DFT results

The neutral point defect F_i in Mo2Se3Te [P3m1, no. 156] (24 atoms per supercell) was studied in HSE06 hybrid DFT, where its theoretical gap between filled and empty levels equals 0.359 eV, its net spin moment of the cell equals 0.998 μB and its largest spin moment on one atom equals 0.220 μB. Within DFT (PBE), PtSSe [P2_1/m, no. 11] (remark: doubtful) is found to have a density of states within about 0.2 eV of the Fermi level of 0.142 states/eV per atom. The neutral point defect In_Al in ScIn2AlO6 [R3, no. 146] (40 atoms per supercell) was studied in r2SCAN meta-GGA, where its theoretical widest gap near the Fermi level equals 3.243 eV and its theoretical gap between filled and empty levels equals 3.243 eV. Within HSE06@PBE, GeZrO4 [Cmmm, no. 65] is found to have a theoretical band gap of 3.2 eV. Within HSE06@PBE, a La2WO6(11-20) slab [R-3, no. 148] (9.6 Å thick film) is found to have a theoretical band gap of 4.8 eV. The neutral point defect Va_Sc in ScAlN2 [R-3m, no. 166] (biaxial ε_∥ = +2% in (0001) ({111} in cubic indices), 32 atoms/cell, μ_i from the pure elements) was studied in DFT-LDA, where its formation energy equals 9.7 eV. Within DFT (PBEsol), a SrF2(001) slab [Pnma, no. 62] (14.8 Å thick film) is found to have a surface energy of 0.5 J/m². Experimentally, SrF2 (fluorite, Fm-3m) has a surface energy of 0.26 J/m² (controlled cleavage). Within DFT (PBE), NiAl7 [Fmmm] is found to have a density of states within about 0.4 eV of the Fermi level of 0.379 states/eV per atom. Within DFT (PBEsol), a MgGeN2(11-20) slab [P3m1, no. 156] (6.4 Å thick film) is found to have an electron affinity of 4.0 eV. N substituting for Si in hexagonal diamond Si [P63/mmc] (under -1.5% of biaxial strain in the (0001) plane, 25% N) was studied in DFT (PBEsol), where its lattice constant a equals 3.769 Å, its lattice constant c equals 5.247 Å, its mean distance from the doped site to its 4 nearest neighbours equals 2.110 Å and its change in volume per atom equals -17.66 %. An isolated sheet of tetragonal BaSnF4 (1-layer) was studied in SevenNet-0+D3(BJ) (machine-learned potential), where its cleavage energy equals 0.2 J/m². A neutral B interstitial in GaAl4 [P-1] (35-atom cell) was studied in DFT (PBEsol), where its largest shift of a host atom equals 0.147 Å. a SnGe(100) slab [Pmna, no. 53] (H-terminated 8.6 Å slab) was studied in DFT-LDA, where its ionization energy equals 4.6 eV. Cs2O [R-3m, no. 166] was studied in HSE06@PBE, where its theoretical smallest direct gap equals 2.329 eV. Measurements on it find a smallest direct gap of 2.2 eV (powder, 4.2 K, optical absorption). The neutral point defect Al_i in GaAl2As3 [P3m1, no. 156] (pure-element reservoirs, 36-atom supercell) was studied in r²SCAN+D3(BJ) (remark: doubtful: it includes the strain energy of another functional's geometry), where its formation energy equals 3.3 eV. Within DFT (PBE), Pb2ZrTiO6 [Pmm2, no. 25] (remark: doubtful) is found to have an electron effective mass of 1.15 electron masses. Within LAK, HfZrGeSiO8 [I-4, no. 82] is found to have an electron effective mass of 4.83 electron masses. Within DFT (PBEsol), a MoCrC2(10-10) slab [P-3m1, no. 164] (4.9 Å thick film) (remark: doubtful) is found to have a density of states within about 0.2 eV of the Fermi level of 0.862 states/eV per atom. Within PBE+D3(BJ), the point defect S_F in L-SbOF (1 of 8 replaced) is found to have a net spin moment of the cell of 1 μB and a largest spin moment on one atom of 0.350 μB. An isolated sheet of Pt4Se5STe2 was studied in PBE+D3(BJ), where its mean distance to the nearest neighbour equals 2.534 Å, its height between the outermost atoms equals 7.676 Å, its lattice constant a equals 3.790 Å, its lattice constant b equals 6.557 Å, its mean distance from Se to its 3 nearest neighbours equals 2.551 Å and its mean distance from S to its 3 nearest neighbours equals 2.443 Å. V substituting for Mo in MoO3-II [P21/m] (1 in 8) was studied in rev-vdW-DF2, where its lattice constant a equals 3.847 Å, its lattice constant b equals 3.699 Å, its lattice constant c equals 7.314 Å, its mean distance from the doped site to its 4 nearest neighbours equals 1.796 Å and its change in volume per atom equals -0.697 %. The point defect Ga_Si in La2FeCoSi2 [P-4m2, no. 115] (1 of 8 replaced) was studied in DFT (PBE), where its lattice constant a equals 4.061 Å, its lattice constant c equals 7.345 Å, its mean distance from the doped site to its 4 nearest neighbours equals 2.447 Å and its change in volume per atom equals 0.716 %. Ta3NbO10 [Amm2, no. 38] was studied in DFT (PBEsol), where its lattice constant a equals 7.141 Å, its lattice constant b equals 7.149 Å and its lattice constant c equals 9.481 Å. Zr2GeSi3N8 [C2/m] was studied in DFT (PBE) (remark: doubtful), where its hole mass (harmonic mean over directions) equals 0.725 m_e.